Computed values

MnCo$_{2}$Al (P4/mmm)
functional: OFR2
magnetic moment: 1.02 μ_B/atom
observed: MnCo2Al (Fm-3m): saturation moment per atom = 1.01 μB (bulk)

CuFeO$_{2}$ (C2/m)
functional: HSEsol
magnetic moment: 0.00 μ_B/atom
observed: CuFeO2 (delafossite, rhombohedral, R-3m): saturation moment per atom = 1.25 μB (powder, in a saturating field, 8 K, pulsed-field magnetization)

RuGe$_{3}$O$_{8}$ (Immm)
functional: MS2
magnetic moment: 0.17 μ_B/atom

Cu$_{2}$CrSnSe$_{4}$ (I-42m)
functional: r²SCAN
magnetic moment: 0.50 μ_B/atom